{"compound": "zinc-blende CdS", "system": "-0.5% biaxial strain in the (110) plane", "expt.": "unstrained CdS (F-43m): volume = 24.81 Å³/atom (diffraction)", "method": "Stillinger-Weber (force field)", "atomic volume [Å³/atom]": 24.7}
{"compound": "Rh-Ni compound Rh4Ni", "space_group": "I4/m", "method": "v2-sregTM", "calculated band gap [eV]": 0.00}
{"compound": "In5Ga2As7 (indium gallium arsenide)", "space_group": "I-4m2", "method": "PBEsol", "wavenumber of the lowest-lying optical phonon at the Brillouin zone centre (negative if imaginary) [cm⁻¹]": 34.97}
{"compound": "Cd3HgSe4", "space_group": "R3m", "method": "r2SCAN", "heat of formation [eV per atom]": -0.63}
{"compound": "TaTiNb4Si4 (tantalum titanium niobium silicide)", "space_group": "P4/m", "method": "SCAN+rVV10", "atomic volume [Å³/atom]": 15.5}
{"compound": "Ca-Zn-Ga compound CaZnGa3", "space_group": "I-4m2", "method": "HSE12", "atomic volume [Å³/atom]": 19.5}
{"compound": "Sr-Hf-Pt compound SrHfPt", "space_group": "P4/nmm", "method": "SevenNet-l3i5 (machine-learned potential)", "G_Hill [GPa]": 14.62, "E_VRH [GPa]": 40.51, "elastic stiffness c11 [GPa]": 71.80, "elastic stiffness c12 [GPa]": 48.13, "elastic stiffness c13 [GPa]": 48.80, "elastic stiffness c33 [GPa]": 99.37}
{"compound": "Al4As3Sb", "space_group": "P3m1", "method": "B1WC", "calculated band gap [eV]": 1.41}
{"compound": "In5P4Sb", "space_group": "Imm2", "method": "MACE-MPA-0 (machine-learned potential)", "remark": "without LO-TO splitting", "highest optical phonon frequency at Γ [cm⁻¹]": 318}
{"compound": "BaCdB2O5", "space_group": "C2", "method": "r2SCAN+D3(BJ)", "wavenumber of the lowest-lying optical phonon at the Brillouin zone centre (negative if imaginary) [cm⁻¹]": 46.06, "direction-averaged optical dielectric constant": 3.037, "static refractive index n(0) averaged over directions": 1.743}
{"compound": "AlB2-type MnB2", "space_group": "P6/mmm", "expt.": "ordered moment = 2.6 μB (powder, for Mn, neutron diffraction)", "method": "WC", "density of electronic states g(E) within roughly 0.4 eV on either side of the Fermi level [states/eV per atom]": 0.268, "highest spin magnetic moment among all atomic sites [μB]": 2.392}
{"compound": "MgMoN2", "space_group": "P63/mmc", "system": "-4.5% biaxial strain in the (10-10) plane", "expt.": "unstrained MgMoN2 (P63/mmc): volume = 9.68 Å³/atom (298 K, diffraction)", "method": "AM05", "atomic volume [Å³/atom]": 9.0}
{"compound": "TiV2CN2", "space_group": "I4mm", "method": "TM", "density of electronic states g(E) within roughly 0.2 eV on either side of the Fermi level [states/eV per atom]": 0.550}
{"compound": "ReCoB2 (rhenium cobalt boride)", "space_group": "Amm2", "method": "TM", "density of electronic states g(E) within roughly 0.2 eV on either side of the Fermi level [states/eV per atom]": 0.539, "mean Fermi velocity ⟨v_F⟩ [10⁵ m/s]": 2.930}
{"compound": "wurtzite BeS", "system": "at 1.5 GPa", "method": "AM05", "atomic volume [Å³/atom]": 14.0}
{"compound": "LaCoNiP2 (lanthanum cobalt nickel phosphide)", "space_group": "I-4m2", "system": "+2% biaxial strain in the (001) plane, other dimensions held", "method": "PBEsol+DMFT", "calculated band gap [eV]": 0.00}
{"compound": "YbNi2Si2 (ytterbium nickel silicide)", "space_group": "I4/mmm", "method": "OFR2", "atomic volume [Å³/atom]": 14.7}
{"compound": "Zn4SSe2Te", "space_group": "I-42m", "method": "BEEF-vdW", "wavenumber of the lowest-lying optical phonon at the Brillouin zone centre (negative if imaginary) [cm⁻¹]": 69.98}
{"compound": "Nb-Pt-Ga compound NbPtGa", "space_group": "F-43m", "method": "PBEsol", "K_0 [GPa]": 183}
{"compound": "CdGeN2", "space_group": "I-42d", "system": "+1.6% biaxial strain in the (001) plane", "method": "HSE06", "calculated min. direct gap [eV]": 1.955}
{"compound": "CuSb2", "space_group": "Pnnm", "method": "r2SCAN", "remark": "without LO-TO splitting", "highest optical phonon frequency at Γ [cm⁻¹]": 191}
{"compound": "Al3InP3As", "space_group": "Pmm2", "method": "PBEsol", "calculated band gap [eV]": 1.32}
{"compound": "LuTaS4 (lutetium tantalum sulfide)", "space_group": "C2/c", "system": "+0.5% uniaxial strain along [001]", "method": "HSE06", "calculated band gap [eV]": 1.17}
{"compound": "Mg-La compound MgLa2", "space_group": "P4/mmm", "method": "r2SCAN+D3(BJ)", "density of electronic states g(E) within roughly 0.2 eV on either side of the Fermi level [states/eV per atom]": 1.166}
{"compound": "Sr2FeO2F2", "space_group": "I4/mmm", "system": "-1.2% uniaxial strain along [110]", "method": "TM", "net spin moment [μB per atom]": 0.50}
{"compound": "chalcopyrite CdGeP2", "space_group": "I-42d", "expt.": "band gap = 1.72 eV (chalcopyrite)", "method": "HISS+SOC", "calculated min. direct gap [eV]": 2.082}
{"compound": "Rb2LiYF6 (rubidium lithium yttrium fluoride)", "space_group": "Fm-3m", "method": "r2SCAN", "calculated band gap [eV]": 8.12}
{"compound": "Sr2CaO3 (strontium calcium oxide)", "space_group": "P-3m1", "system": "+1% biaxial strain in the (0001) plane, other dimensions held", "method": "PBEsol+D3", "calculated min. direct gap [eV]": 3.487}
{"compound": "CuAgB2S4", "space_group": "I-4", "system": "-1.2% biaxial strain in the (100) plane", "method": "PET-OMat-S+D3(BJ) (machine-learned potential)", "strain energy [meV/atom]": 1.860, "mean in-plane stress σ_∥ (positive = tensile) [GPa]": -1.731}
{"compound": "Sc4Mo4Sn3Ge (scandium molybdenum tin germanide)", "space_group": "I4mm", "method": "r2SCAN", "atomic volume [Å³/atom]": 19.6}
{"compound": "Ag2ZnSnS4 (silver zinc tin sulfide)", "space_group": "I-42m", "system": "+1.5% biaxial strain in the (001) plane, other dimensions held", "method": "evGW@r2SCAN", "calculated min. direct gap [eV]": 1.385}
{"compound": "Mg-Hf-Zr-Au compound Mg2HfZrAu4", "space_group": "P4/mmm", "method": "r2SCAN", "ρ_calc [g cm⁻³]": 12.37, "mean nearest-neighbour distance [angstrom]": 2.880, "a-axis length [angstrom]": 4.715, "c-axis lattice parameter [angstrom]": 6.678, "average of the 8 shortest interatomic distances from the Au site [angstrom]": 2.889}